{"formula": "YNiC2 (yttrium nickel carbide)", "sg": "Amm2, no. 38", "xc": "r2SCAN", "spread of the superconducting gap over the Fermi surface in r2SCAN, with any correction for spin-orbit coupling [%]": 40, "London penetration depth without defects in r2SCAN, with any correction for spin-orbit coupling [nm]": 76, "coherence length without defects in r2SCAN, with any correction for spin-orbit coupling [nm]": 184, "product of λ and the phonons' mean square energy in r2SCAN, with any correction for spin-orbit coupling [meV²]": 981, "logarithmic mean energy of the phonons that couple in r2SCAN, with any correction for spin-orbit coupling [meV]": 24.6}
{"formula": "ferroelectric lead bismuth niobate", "experiment": "band gap = 2.88 eV (Aurivillius, undoped, single-phase)", "xc": "HSE06", "computed band gap [eV]": 3.67}
{"formula": "intermetallic PtAu2Sn4(10-11) slab", "sg": "R-3m, no. 166", "xc": "r2SCAN+rVV10", "work function [eV]": 4.42}
{"formula": "Ag2ZnSiO4", "sg": "Pc, no. 7", "xc": "r2SCANh, of the electrons alone, at long wavelengths", "birefringence": 0.013, "refractive index": 1.928}
{"formula": "9R lithium", "experiment": "volume = 21.06 Å³/atom (20 K, diffraction)", "xc": "r2SCAN", "volume [Å³/atom]": 20.9}
{"formula": "intermetallic Pd5In2", "sg": "Ibam, no. 72", "xc": "r2SCAN", "ratio of the second-greatest to the greatest of the three principal plasma energies": 0.98, "share of sunlight that a flat surface absorbs [%]": 35, "transmittance of daylight through a film 10 nm thick [%]": 28, "plasmonic quality −ε1/ε2 at 633 nm": 0.49, "reflectance at 633 nm [%]": 62, "contrast of the reflectance between polarisations at 633 nm [points]": 6}
{"formula": "Hf2CuSi2 (hafnium copper silicide)", "sg": "P4/mbm, no. 127", "case": "(3 1 0) face", "xc": "r2SCAN", "surface energy [J/m2]": 1.78}
{"formula": "U2OsC2", "sg": "I4/mmm", "xc": "r2SCAN", "net moment [μB/atom]": 0.00}
{"formula": "Ca5Ir6O18", "sg": "Im-3", "case": "(310) surface", "xc": "r2SCAN", "surface energy [J/m2]": 0.62}
{"formula": "SrAu5Zn", "sg": "I-4m2", "xc": "r2SCAN", "computed band gap [eV]": 0.00}
{"formula": "intermetallic Ag8Cd", "sg": "I4/mmm, no. 139", "xc": "r2SCAN", "volume [Å³/atom]": 17.5}
{"formula": "BaBiSb (barium bismuth antimonide)", "sg": "P21/m, no. 11", "xc": "r2SCAN", "remark": "only rough, in a semimetal", "ratio of the second-greatest to the greatest of the three principal plasma energies": 0.79}
{"formula": "Sc4TiN5", "sg": "C2/m", "case": "(101) surface", "xc": "r2SCAN", "surface energy [J/m2]": 1.39}
{"formula": "Sc4Sb3Te", "sg": "Pm-3m, no. 221", "xc": "r2SCAN+rVV10", "energy of formation [eV/atom]": -1.20}
{"formula": "Cu6CdFe2Sn3S12", "sg": "I-4, no. 82", "xc": "r2SCAN", "free path beyond which half of the heat is carried at 300 K by the Boltzmann equation in r2SCAN [nm]": 144.3, "share of the heat-carrying phonons' scattering that is by four-phonon collisions at 300 K by the Boltzmann equation in r2SCAN [%]": 17.1}
{"formula": "SrCu2O3", "sg": "Cmmm", "xc": "r2SCAN+U", "free path beyond which half of the heat is carried at 300 K by the Boltzmann equation in r2SCAN+U [nm]": 18.5, "share of the heat-carrying phonons' scattering that is by four-phonon collisions at 300 K by the Boltzmann equation in r2SCAN+U [%]": 7.0}
{"formula": "cubic strontium manganite", "xc": "Boltzmann equation in r2SCAN+U", "remark": "without scattering by spins", "ratio of the best direction's lattice thermal conductivity to the worst's at 300 K by the Boltzmann equation in r2SCAN+U": 1.00, "lattice thermal conductivity in its worst direction at 300 K by the Boltzmann equation in r2SCAN+U [W/(m K)]": 8.24, "mean lattice thermal conductivity in r2SCAN+U at 300 K [W/(m K)]": 8.24}
{"formula": "CdInAsS", "sg": "R3m, no. 160", "xc": "G₀W₀@r2SCAN, with spin-orbit coupling where it matters, averaged at 300 K, over all directions", "mean hole mass by G0W0 [mₑ]": 0.259}
{"formula": "KZn4SbO7", "sg": "P63mc, no. 186", "xc": "HSE06", "computed least direct gap [eV]": 2.88, "computed band gap with spin-orbit coupling [eV]": 2.88}
{"formula": "Ca3Ir4Ge4 (calcium iridium germanide)", "sg": "I-43m, no. 217", "xc": "r2SCAN", "energy of formation [eV/atom]": -0.75}
{"formula": "chalcopyrite magnesium silicon arsenide(1 1 0) slab", "xc": "r2SCAN", "surface energy [J/m2]": 0.73}
{"formula": "intermetallic Sc2Ni2Cd3", "sg": "Cmmm, no. 65", "xc": "r2SCAN", "bulk modulus [GPa]": 78}
{"formula": "intermetallic BaAg2Sn2", "sg": "C2/m, no. 12", "case": "spin polarisation off", "xc": "r2SCAN+rVV10", "energy of formation [eV/atom]": -0.45}
{"formula": "SrO3 (strontium oxide)", "sg": "Aea2, no. 41", "xc": "HSE06", "computed band gap [eV]": 4.50}
{"formula": "intermetallic Y5Ag2Bi", "sg": "I4/mcm, no. 140", "xc": "r2SCAN", "shear modulus [GPa]": 22, "Young's modulus [GPa]": 59}
{"formula": "Al2Ge2O7", "sg": "C2/c, no. 15", "xc": "phonons at Γ and the response to a field (r2SCAN)", "static permittivity, as AMSET was given it": 7.4, "polar phonon's effective energy [meV]": 76}
{"formula": "Zr3Si (zirconium silicide)", "sg": "P42/n, no. 86", "xc": "r2SCAN", "lowest plasma frequency of any direction [eV]": 1.38, "highest plasma frequency of any direction [eV]": 1.72, "plasma frequency along a [eV]": 1.38, "plasma frequency along b [eV]": 1.38, "plasma frequency along c [eV]": 1.72, "root-mean-square Fermi velocity [10⁵ m/s]": 1.29}
{"formula": "AgZn2InSe4 (silver zinc indium selenide)", "sg": "I-42m, no. 121", "xc": "DD-RSH-CAM with spin-orbit coupling", "computed band gap [eV]": 1.86}
{"formula": "ZnAlAsS", "sg": "R3m, no. 160", "xc": "AMSET without the carriers' screening of phonons (r2SCAN's bands fitted to HSE06's, with spin-orbit coupling)", "share of polar phonons in the pure crystal's scattering of holes at 600 K [%]": 92, "ratio of the best axis's peak power factor with holes at 600 K by AMSET to the worst axis's at that doping": 21.7, "peak power factor with holes at 600 K by AMSET along the best axis [μW/(cm K²)]": 17.5, "conductivity with 10¹⁹ holes per cm³ at 600 K by AMSET [S/cm]": 30, "mobility with 10¹⁹ holes per cm³ at 600 K by AMSET [cm²/(V s)]": 18}
{"formula": "TaCo3", "sg": "R-3m", "case": "(02-21) surface", "xc": "r2SCAN", "surface energy [J/m2]": 2.67}
{"formula": "ZnSnSbP", "sg": "Cc", "xc": "HSE06", "computed least direct gap [eV]": 0.78}
{"formula": "Tl2CdSnTe4 (thallium cadmium tin telluride)", "sg": "I-42m, no. 121", "experiment": "volume = 32.02 Å³/atom (175 K, diffraction)", "xc": "r2SCAN", "volume [Å³/atom]": 34.0}